Compound	Symmetry	System	Functional	Remark	Result	lab value
sarcopside-type Ni3P2O8	P21/c, No. 14	at a pressure of 9 GPa	SevenNet-l3i5 (machine-learned potential)	-	volume 10.1 Å³/atom	Ni3P2O8 (P21/c) at ambient pressure: volume = 10.65 Å³/atom (diffraction)
PtGe3Se3Te	P4/mmm, No. 123	uniaxial [110] strain of -1%	BLYP	doubtful	density of states within about 0.2 eV of the Fermi level 0.224 states/eV per atom	-
FeNi	R-3m, No. 166	uniaxial [0001] strain of -0.5%	EAM (force field)	-	energy relative to the unstrained cell 0.233 meV/atom; uniaxial stress, positive in tension -1.337 GPa	-
NbTaCu2O6	R-3, No. 148	-	PW91	-	electron effective mass 0.55 m_e	-
V3Ga3N8	P-6, No. 174	-	DFT-LDA	doubtful: it includes the strain energy of another functional's geometry	formation energy -0.93 eV/atom	-
AlMn	Pm-3m, No. 221	sheared by +3% between the [110] and [001] axes	DFT (r2SCAN)	-	density of states within about 0.2 eV of the Fermi level 0.514 states/eV per atom; mean Fermi velocity 5.447 10⁵ m/s; spin polarisation near the Fermi level -42.62 %; largest spin moment on one atom 3.350 μB	unstrained AlMn (τ, P4/mmm): ordered moment = 1.94 μB (for Mn)
6H-GeC	-	initially P63mc, polymorph 1	DFT (r2SCAN)	-	density 5.902 g/cm³; mean distance to the nearest neighbour 1.976 Å; lattice constant a 3.226 Å; lattice constant c 15.85 Å; shortest distance from Ge to another atom 1.976 Å	-
tausonite (TiSrO3)	-	uniaxial [111] strain of +0.5%	DFT-LDA	without LO-TO splitting	highest zone-center phonon 557 cm-1	unstrained TiSrO3 (cubic perovskite, Pm-3m): highest zone-centre phonon = 546 cm⁻¹ (earlier experimental reports)
6H-ZnS	P63mc	started as P63mc (form 2)	r2SCAN+D3(BJ)	-	computed band gap 2.80 eV	band gap = 3.84 eV (6H)
WGeSi	Cm, No. 8	uniaxial [010] strain of -3%	SevenNet-l3i5 (machine-learned potential)	-	energy relative to the unstrained cell 5.457 meV/atom; uniaxial stress, positive in tension -3.876 GPa	-
Ti2NbHfO8	Pmmm, No. 47	-	DFT (r2SCAN)	-	volume 11.3 Å³/atom	-
AlGaMn2Ge2	P4mm, No. 99	(110) in-plane biaxial strain of -2.4%	DFT (PBEsol)	-	lattice constant a 3.873 Å; lattice constant c 5.653 Å; density 6.897 g/cm³; mean distance to the nearest neighbour 2.468 Å; shortest distance from Ge to its first shell of neighbours 2.457 Å; longest distance from Ge to its first shell of neighbours 2.802 Å	-
ScInN2	R-3m	-0.8% biaxial strain in the (0001) plane	PW91	-	volume 12.2 Å³/atom	-
AuAlO2	P4/mmm	-	vdW-DF-cx	-	volume 12.5 Å³/atom	-
Pb2ZrRuO6	Fm-3m	-	DFT (r2SCAN)	doubtful	largest spin moment on one atom 1.117 μB	-
CdLi3	Fm-3m, No. 225	uniaxial [111] strain of +1.5%	SCAN	-	energy relative to the unstrained cell 0.498 meV/atom; uniaxial stress, positive in tension 0.639 GPa	-